[PBEsol] body-centered tetragonal In, ε_biax = +1.5% in the (001) plane, all other strains zero: density of states within about 0.2 eV of the Fermi energy = 0.459 states/eV per atom, average vF = 14.78 10⁵ m/s, unscreened plasma energy averaged over polarisation directions = 10.40 eV, ħω_p,ab = 10.52 eV, intraband plasma energy for polarisation parallel to the c axis = 10.16 eV, bulk resistivity × MFP, directional mean = 7.189 10⁻¹⁶ Ω m²; vs measured: unstrained In (I4/mmm): plasma energy = 10.9 eV (unrestricted Drude plus two-Lorentz fit)
[PBEsol] infinite-layer CaCuO2, -1% biaxial strain parallel to (100): cell length c = 3.117 angstrom, volumetric mass density = 4.978 g cm⁻³, mean distance to the closest neighbouring atom = 2.037 angstrom, minimum first-shell coordination distance d_min of O = 1.890 angstrom, distance from O to its farthest first-shell neighbor = 1.920 angstrom, strain component in the direction normal to (100) = 0.616 %; vs measured: unstrained CaCuO2 (tetragonal, P4/mmm): a = 3.85, c = 3.16 Å
[PBEsol] B2 RhY (Pm-3m): volumetric mass density = 8.224 g cm⁻³, mean distance to the closest neighbouring atom = 2.930 angstrom, a-axis lattice constant = 3.383 angstrom, ⟨dNN⟩ (Y site, 8-fold coordination) = 2.930 angstrom; vs measured: a = 3.41 Å (CsCl type, 298 K)
[PET-MAD-S 1.6 (machine-learned potential)] quartz (SiO2) (No. 152), -1.5% biaxial strain parallel to (0001): average κL at 300 K = 7.762 W/(m K), lattice thermal conductivity perpendicular to the c axis at 300 K = 5.599 W/(m K), κL along the c axis at 300 K = 12.09 W/(m K), lattice thermal conductivity (κxx + κyy + κzz)/3 at 300 K with one isotope per element = 7.781 W/(m K); vs measured: unstrained SiO2 (low quartz, P3121): thermal conductivity = 6 W/(m K) (single crystal, in the basal plane, 298 K), thermal conductivity = 10 W/(m K) (single crystal, along c, 298 K); unstrained SiO2 (quartz, P3121): thermal conductivity = 8.8 W/(m K) (283 K, soil constituent)
[PBEsol] zinc-blende BP, -3% biaxial strain parallel to (001) (remark: without LO-TO splitting): maximum zone-center phonon frequency (no LO-TO splitting) = 849 cm-1; vs measured: unstrained BP (zinc blende, F-43m): highest zone-centre phonon = 794 cm⁻¹ (300 K, Raman scattering)
[revTPSS] NaI (No. 225): volume = 34.1 Å^3/atom; vs measured: volume = 33.90 Å³/atom (diffraction)
[PW91] TiWGe (No. 160): density of states within about 0.2 eV of the Fermi energy = 1.065 states/eV per atom, average vF = 2.859 10⁵ m/s
[PET-OMAD-S (machine-learned potential)] YScSb2 (P4/mmm): aggregate shear-wave velocity VS = 2.440 km s⁻¹, θD from elastic constants = 270.6 K
[MACE-MPA-0 (machine-learned potential)] TaNbC2 (No. 123): GH = 199.2 GPa, VRH-averaged elastic modulus E = 504.9 GPa, elastic tensor component C11 = 617.5 GPa, elastic tensor component C12 = 288.1 GPa, elastic tensor component C13 = 185.2 GPa, elastic tensor component C33 = 707.6 GPa
[HSE06] B2AsSb (No. 115): calculated minimum direct band gap = 1.492 eV
[optB86b-vdW] L12 PdCu3, -0.8% biaxial strain parallel to (001) (remark: doubtful): average vF = 6.929 10⁵ m/s
[PBEsol] layered α-LiAlO2: elastic tensor component C33 = 258.7 GPa, elastic tensor component C44 = 67.48 GPa, Poisson's ratio (Voigt–Reuss–Hill average) = 0.205, longitudinal wave velocity of the polycrystalline aggregate = 9.316 km s⁻¹, aggregate shear-wave velocity VS = 5.673 km s⁻¹, θD from elastic constants = 931.0 K; vs measured: LiAlO2 (phase not stated): Debye temperature = 676 K (calorimetric, low-temperature heat capacity)